DFT results

compound & symmetry & system & measured & method & remark & result \\
\hline
Mn2STe & P3m1 & - & - & HSE & - & largest spin moment on one atom 4.350 μB \\
Ba3MnVO7 & No. 107 & - & - & r²SCAN & - & largest spin moment on one atom 3.380 μB \\
TaV2WO8 & Cmm2 & on the lattice of TaNb2WO8 & - & GGA-PBEsol & doubtful & largest spin moment on one atom 1.319 μB \\
GdMoO4F & No. 14 & - & - & PBE+U & - & largest spin moment on one atom 6.840 μB \\
Sr2HfMnO6 & No. 123 & constrained to the Sr2TiMnO6 lattice & - & GGA-PBEsol & - & largest spin moment on one atom 2.584 μB \\
Mn2Ag3Ni3 & P-4m2 & - & - & GGA-PBEsol & - & largest spin moment on one atom 3.866 μB \\
ilmenite-type MnSnO3 & R-3 & - & - & AM05 & - & largest spin moment on one atom 4.411 μB \\
Sr2IrCrO6 & P4/mmm & - & - & PBE+U & - & largest spin moment on one atom 2.790 μB \\
KV4Mn3O12 & No. 1 & - & - & PBE+U & - & largest spin moment on one atom 4.510 μB \\
MnPS3 & C2/m & +2% biaxial strain in the (001) plane, other dimensions held & unstrained MnPS3 (C2/m): ordered moment 4.43 μB (for Mn, by neutron diffraction) & rev-vdW-DF2 & - & largest spin moment on one atom 4.195 μB; energy relative to the unstrained cell 6.080 meV/atom; mean in-plane stress, positive in tension 2.501 GPa \\
cubic FeF3 & No. 221 & (001) plane strained biaxially by +1.6% & unstrained FeF3 (pyrochlore, Fd-3m): ordered moment 3.32 μB (for Fe, neutron diffraction) & LDA & - & largest spin moment on one atom 4.270 μB; energy relative to the unstrained cell 3.239 meV/atom; mean in-plane stress, positive in tension 3.152 GPa \\
Ni2In3V3O14 & P31m & - & - & r²SCAN & - & largest spin moment on one atom 1.640 μB \\
CdCuAl4O8 & No. 216 & - & - & r²SCAN & - & largest spin moment on one atom 0.634 μB \\
K5TlV2O7 & No. 7 & - & - & r²SCAN & - & largest spin moment on one atom 1.010 μB \\
MnZnTi2O6 & No. 146 & - & - & GGA-PBE & - & largest spin moment on one atom 4.328 μB \\
Li2MnCoO3 & No. 19 & - & - & PBE+U & - & largest spin moment on one atom 4.490 μB \\
AgFeTiO4 & Imma & - & - & PBE+U & - & largest spin moment on one atom 4.250 μB \\
Fe5B3O9F & No. 8 & - & - & r²SCAN & - & largest spin moment on one atom 3.690 μB \\
CaFe2O4 & No. 141 & - & CaFe2O4 (Pnma): ordered moment 4 μB (for Fe, 4.2 K) & PBE0 & - & largest spin moment on one atom 4.197 μB \\
SrMnSbF & P4/nmm & +0.75% biaxial strain in the (001) plane & - & GGA-PBE & - & largest spin moment on one atom 4.304 μB \\
alpha-MnTe & - & - & ordered moment 5 μB (NiAs type, for Mn) & GGA-PBE & - & largest spin moment on one atom 3.988 μB \\
PbCo2ZrO6 & P4/mmm & - & - & WC & doubtful & largest spin moment on one atom 0.001 μB \\
Tl2VCS & P-6m2 & spins ferromagnetic & - & GGA-PBE & doubtful & largest spin moment on one atom 0.768 μB \\
MnBiSbTe4 & - & two-dimensional crystal & - & PBE+U & - & largest spin moment on one atom 4.561 μB \\